Measurements on Lu2O3 (I213) find a volume of 13.94 Å³/atom (diffraction). DFT-PBEsol predicts that Lu₂O₃ (lutetium sesquioxide) (R3̄c, rhombohedral) has a volume of 13.5 Å³/atom.
MACE-MPA-0 (machine-learned potential) predicts that InCuNi₂ (F4̄3m, cubic) has a lowest optical phonon at the zone centre (negative if imaginary) of 126.7 cm⁻¹.